formula	space group	case	experiment	functional	remark	result
HfTi2V6Mn3 intermetallic	Immm	biaxially strained by -3.6% in the (001) plane	-	BEEF-vdW	-	density of states within about 0.4 eV of the Fermi energy 1.037 states/eV per atom
B2 TiCo	Pm-3m	+2.25% shear strain between [001] and [110]	-	PET-OMat-S (machine-learned potential)	without LO-TO splitting	top zone-centre optical mode 226 cm⁻¹
moganite (silica)	-	biaxially strained by +0.5% in the (010) plane	unstrained SiO2 (P42/mnm): optical gap 8.75 eV (single crystal, 290 K, optical absorption threshold)	HSE06	-	calculated minimum direct band gap 7.928 eV
lithium iridium sulfide LiIrS2	P-3m1	-	-	PET-OMat-S (machine-learned potential)	-	elastic stiffness constant C44 23.88 GPa; Poisson's ratio νH in the Hill approximation 0.282; vL (polycrystal) 4.336 km s⁻¹; vt (polycrystal) 2.390 km s⁻¹; Debye temperature from elastic constants 314.0 K
rubidium gold bromide Rb2AuBr	Cmcm	-	-	r2SCAN	-	frequency of the lowest Γ-point optical mode (negative values denote imaginary frequencies) 20.11 cm⁻¹
Heusler TiCo2Al	-	+2% [110] uniaxial strain	unstrained TiCo2Al (Fm-3m): ordered moment 0.35 μB (for Co)	LDA	-	density of states within about 0.2 eV of the Fermi energy 0.755 states/eV per atom; average electron speed at the Fermi level 2.481 10⁵ m/s; spin polarisation in the vicinity of the Fermi level 22.76 %; maximum site-projected spin moment 0.398 μB
ZrCu2Hg	Fm-3m	-	-	r2SCAN	-	frequency of the lowest Γ-point optical mode (negative values denote imaginary frequencies) 128.3 cm⁻¹
GaSiIO6	P312	-	-	SevenNet-l3i5 (machine-learned potential)	-	elastic stiffness constant C11 10.08 GPa; elastic stiffness constant C12 442.0 GPa; elastic stiffness constant C13 120.4 GPa; elastic stiffness constant C33 285.0 GPa; elastic stiffness constant C44 63.69 GPa
strontium palladium copper arsenide Sr2PdCuAs2	P-6m2	-	-	PET-MAD-S 1.6 (machine-learned potential)	-	frequency of the lowest Γ-point optical mode (negative values denote imaginary frequencies) 69.10 cm⁻¹
HfPbSi2CGe3	Cm	-	-	r2SCAN	-	mean Pb-site bond distance (CN = 2) 2.362 angstrom
bismuth niobate	P2/c	-	-	r2SCAN	-	electron band mass 1.30 m0
TaAgInSn intermetallic	Pmmm	-	-	r2SCAN	-	mean atomic volume 19.7 Å³ per atom
D022 tantalum trialuminide	I4/mmm	biaxially strained by -0.5% in the (100) plane	-	PET-OMat-S (machine-learned potential)	-	frequency of the lowest Γ-point optical mode (negative values denote imaginary frequencies) 168.1 cm⁻¹
In3Al4P4As3	R3m	at 3 GPa	-	PBEsol	without LO-TO splitting	top zone-centre optical mode 462 cm⁻¹
In2Al5As6Sb	R3m	-	-	vdW-DF3-opt2	doubtful: it includes the strain energy of another functional's geometry	E_form -0.37 eV per atom
magnesium orthosilicate	P-3m1	+1.2% [11-20] uniaxial strain	unstrained Mg2SiO4 (forsterite, Pnma): density 3.22 g/cm³ (specific gravity)	r2SCAN	-	cell parameter along the c axis 4.771 angstrom; mass density 3.183 g/cc; mean nearest-neighbor separation 1.767 angstrom; minimum distance from O to its nearest neighbors 1.615 angstrom; longest center-to-vertex distance in the O coordination polyhedron 1.655 angstrom; average transverse strain -0.302 %
Ag2TaNb5O16	P1	-	-	SevenNet-0 (machine-learned potential)	-	mean atomic volume 13.1 Å³ per atom
CaYAu2Zn2	C2/m	-	-	r2SCAN	-	mean atomic volume 21.4 Å³ per atom
ZnCd2S2Te	Cm	-	-	PBEsol	-	mean atomic volume 25.4 Å³ per atom
Pd5Al	C2/m	-	-	r2SCAN	-	density of states within about 0.2 eV of the Fermi energy 0.733 states/eV per atom
yttrium cobalt hydride YCoH6	R-3m	-	-	r2SCAN	-	mean atomic volume 7.3 Å³ per atom
hafnium zirconium tin telluride HfZrSn2Te8	I-4m2	-	-	PBEsol	-	mean atomic volume 34.2 Å³ per atom
ZrTaW8 intermetallic	P-1	-	-	PBEsol	-	bulk elastic modulus 278 GPa
YRuGa	P-6m2	-	-	HSE06	doubtful: it includes the strain energy of another functional's geometry	E_form -0.55 eV per atom
Mn2CoGa intermetallic	F-43m	biaxially strained by +2.4% in the (111) plane	-	r2SCAN	-	density of states within about 0.2 eV of the Fermi energy 0.410 states/eV per atom; average electron speed at the Fermi level 4.538 10⁵ m/s; spin polarisation in the vicinity of the Fermi level 6.63 %; maximum site-projected spin moment 3.700 μB; energy difference ΔE with respect to the unstrained lattice 14.91 meV per atom; ⟨σ∥⟩ (tension positive) 7.457 GPa
Ra2TeF2	I4/mmm	-	-	PBEsol	-	calculated energy gap 2.48 eV
SnGeSSe	R3m	-	-	PBEsol	doubtful: it relaxed to a cell whose proportions differ from the given one's by over 8%	modulus of rigidity (Hill average) 30.54 GPa; VRH Young's modulus 75.99 GPa; elastic stiffness constant C11 104.6 GPa; elastic stiffness constant C12 25.52 GPa; elastic stiffness constant C13 34.42 GPa; elastic stiffness constant C33 59.54 GPa
Mn5Al2 intermetallic	C2/m	6 GPa	-	PBEsol	-	density of states within about 0.2 eV of the Fermi energy 0.917 states/eV per atom
BaSrLaRuO6	R3	-	-	r2SCAN	not the ground state	harmonic mean of the directional hole effective masses 3.155 m0; max. Γ phonon freq. (computed cell) 728.8 cm⁻¹; alloy formation enthalpy from the R-3 parent compounds Ba2LaRuO6 and Sr2LaRuO6 8.661 meV per atom
Sr2MgSb2	Cmc21	-2.4% uniaxial strain along [001], other dimensions held	-	HSE06	-	frequency of the lowest Γ-point optical mode (negative values denote imaginary frequencies) 61.52 cm⁻¹
ordered Al0.5Sc0.5N	C2/m	biaxially strained by +1.5% in the (100) plane	-	HSE06	-	calculated energy gap 1.99 eV
Al3NPAs	P3m1	uniaxially strained by +2% along [1-100], zero transverse strain	-	r2SCAN	-	calculated energy gap 0.00 eV